First-principles data

Within DFT-PBEsol, HfZrVN$_{3}$ [Imm2, no. 44] is found to have a density of states within about 0.2 eV of the Fermi energy of 0.474 states/eV per atom, a spin polarisation in the vicinity of the Fermi level of 20.66 % and a highest spin magnetic moment among all atomic sites of 1.033 μ_B.

Experimentally, undoped MgTa2O6 (P42/mnm) has a band gap of 4.28 eV (absorption edge in optical transmission). A Re-for-Ta substitution (Re$_{Ta}$) in trirutile-type magnesium tantalate (1-in-8 replacement) was studied in DFT-PBEsol, where its calculated largest energy gap near the Fermi level equals 1.548 eV and its calculated HOMO-LUMO gap equals 0.000 eV.